Calculations on HfSe$_{5}$ in #63 with r2SCAN+D4 yield a K$_{0}$ of 28 GPa.

Calculations on FePt in #51 with r2SCAN yield a K$_{0}$ of 212 GPa. Measurements on FePt (L1_0 tetragonal, P4/mmm) find a bulk modulus of 231 GPa (300 K, high-pressure synchrotron powder XRD).

With r2SCAN, we obtain for CaSc$_{3}$Rh$_{8}$Ga$_{4}$ in #221 a K$_{0}$ of 166 GPa.

Calculations on Hf$_{2}$In$_{2}$N in #194 with r2SCAN yield a K$_{0}$ of 120 GPa.

With r2SCAN, we obtain for Na2YRu4P4 in I4/mmm a K$_{0}$ of 96 GPa.

Calculations on pyrite-type PtN$_{2}$ with r2SCAN+rVV10 yield a K$_{0}$ of 332 GPa. In experiments on it, the bulk modulus is 372 GPa (X-ray equation of state).

With r2SCAN, we obtain for Ir$_{4}$Ge$_{3}$B in #6 a K$_{0}$ of 196 GPa.

Calculations on La32BTe23 in I-4 with r2SCAN+rVV10 yield a K$_{0}$ of 61 GPa.